compound	symmetry	system	theory	remark	result	experiment
Zr2S3Se	-	sheet	GFN1-xTB (tight binding)	doubtful	conduction-band effective mass 1.30 m0	-
GaF3	R-3c	(10-10) surface, 5.7 Å film	HSE06@PBE	-	calculated energy gap 6.01 eV	bulk GaF3 (R-3c): band gap 9.8 eV
monoclinic O8Ta2Zn3	No. 15	neutral vacancy on the oxygen sublattice (site 4 of 4), 26-atom cell, from the pure elements	GGA-PBEsol	-	formation enthalpy 5.10 eV	-
NiFe	P-6m2	(11-20) surface, 6.2 Å film	GGA-PBEsol	-	density of states within about 0.2 eV of the Fermi energy 1.052 states/eV per atom; DOS spin polarization near E_F -68.51 %; maximum spin magnetic moment on a single atom 2.957 μB	-
monoclinic ordered Hf0.5Zr0.5O2	No. 11	(0 1 0) surface plane, 5.4 Å film	LDA	-	EA 3.01 eV	-
LaRh3B2	P6/mmm	-	GGA-PBE	-	V/N 13.8 Å³ per atom	volume 13.63 Å³/atom (diffraction)
Nb3N5	Cmcm	(001) surface, 10.3 Å film	GGA-PBE	-	ionization energy 4.75 eV	-
monoclinic Cd3Mg3SeTe5	No. 8	-	LDA	-	E_f -0.62 eV/atom	-
trigonal ordered Ta0.5Nb1.5Mo	No. 164	(11-20) surface plane, 9.1 Å film	GGA-PBE	doubtful	density of states within about 0.2 eV of the Fermi energy 0.967 states/eV per atom	-
cubic ordered In0.75Ga0.25N	No. 215	-	GGA-PBE	-	V/N 14.9 Å³ per atom	-
monoclinic AlGaN5Sc3	No. 8	neutral vacancy on the scandium sublattice (site 2 of 3), 30-atom cell, from the pure elements	MACE-MPA-0 (machine-learned potential)	-	formation enthalpy 7.07 eV	-
rock-salt NaBr	Fm-3m	-	GW (G0W0 from PBEsol)	-	calculated energy gap 6.54 eV	band gap 7.5 eV (NaCl structure)
GaInSSe	-	freestanding sheet	PBE+D3	-	calculated widest DOS gap near the Fermi level E_F 1.961 eV; calculated ε(lowest unoccupied) − ε(highest occupied) 1.961 eV	-
monoclinic PtSe4Sn	No. 12	freestanding sheet, 1 layer	rev-vdW-DF2	-	E_f -0.28 eV/atom	-
cubic MoRuSi	No. 216	(1 1 0) surface plane, 10.2 Å film	r²SCAN	-	work function φ 4.37 eV	-
tetragonal InN3ScY	No. 107	(1 1 0) surface plane, 7.1 Å film	GGA-PBE	-	surface energy σ 0.85 J/m2	-
orthorhombic Al2Ni	No. 71	(0 0 1) surface plane, 16.0 Å film	r²SCAN	doubtful: it includes the strain energy of another functional's geometry	surface energy σ 1.80 J/m2	-
fcc Ag	-	-	GGA-PBE	-	K_0 91 GPa	bulk modulus 104 GPa (300 K)
trigonal CGe2Si3	No. 156	(11-20) surface plane, 3.6 Å film	GGA-PBE	-	surface energy σ 0.46 J/m2	-
beta-N4Si3	No. 176	oxygen at the nitrogen position (site 1 of 2), 1 in 16	GGA-PBE	-	substitutional energy 0.97 eV	-
monoclinic ordered In0.25Ga0.75Se	No. 11	-	PET-OMAD-S+D3(BJ) (machine-learned potential)	-	minimum optical phonon frequency ω_min at the Γ point (imaginary modes negative) 22.07 1/cm	-
SnGe3I8	R-3m	-	rVV10	-	V/N 37.8 Å³ per atom	-
tetragonal As2CaCo2	No. 139	-	r²SCAN	-	density of states within about 0.4 eV of the Fermi energy 0.481 states/eV per atom; DOS spin polarization near E_F 8.07 %; maximum spin magnetic moment on a single atom 0.837 μB	ordered moment 0.37 μB (for Co, 10 K, saturation magnetisation)
Pt2Mo-type Ni2V	No. 71	(1 1 0) surface plane, 10.2 Å film	GGA-PBEsol	-	surface energy σ 2.56 J/m2	-